Calculated properties

[r²SCAN] NdCd6 (space group P4/mmm), (001) surface: surface energy = 0.73 J/m2
[r²SCAN] Sc2Y3Ge3 (space group P63/mcm): density = 5.19 g/cm³, energy above competing phases = 2 meV/atom, cohesive energy = 4.93 eV/atom, states at Fermi level = 0.48 per eV per atom
[HSE] diopside (MgCaSi2O6) (space group C2/c) (remark: without LO-TO splitting): highest zone-center phonon = 1073 cm-1 [measured: highest zone-centre phonon 1074 cm⁻¹ (powder, FTIR absorption peak)]
[phonons at Γ and the response to a field (r2SCAN+rVV10)] Sc4C3 (space group I-43d), temperature: 900, bands: hse06, carriers: electrons, doping: 19: static permittivity, as AMSET was given it = 51.1, polar phonon's effective energy = 57 meV
[r2SCAN with the gap of HSE06, with independent particles] InAl7N8 (space group Cm): film's extinction coefficient k at 193 nm = 0.38, film's refractive index n at 193 nm = 2.65
[r2SCAN, Reuss's bound at 300 K] Co5Mg2B4 (space group Fmmm): Reuss bulk modulus at 300 K by r2SCAN = 173.5 GPa
[r²SCAN] cubic BAs (space group F-43m), (311) surface (remark: may be polar): surface energy = 1.94 J/m2
[r²SCAN] Na2In3Ge (space group Cm): volume = 25.9 Å³/atom
[r²SCAN] RhRu3 (space group P63/mmc): volume = 13.5 Å³/atom
[HSE] SrGe(BO3)2 (space group R-3): calculated band gap = 6.51 eV
[r2SCAN+rVV10] rock-salt CaTe: shear modulus = 27 GPa, Young's modulus = 68 GPa
[GGA-PBEsol] AlSrSi (space group P-6m2), (10-11) surface: surface energy = 0.80 J/m2
[r²SCAN] Pd5La (space group P6/mmm): phonon-limited resistivity at 300 K along the best direction = 41.55 μΩ cm
[HSE] Ti4Sr3BaO12 (space group P4/mmm): density = 5.42 g/cm³, energy above competing phases = 4 meV/atom
[r²SCAN] AlSc4N3 (space group P63/mmc): formation energy = -1.73 eV/atom
[r²SCAN] CsCl-type PtSc: formation energy = -1.31 eV/atom [measured: formation enthalpy -209.6 kJ/mol]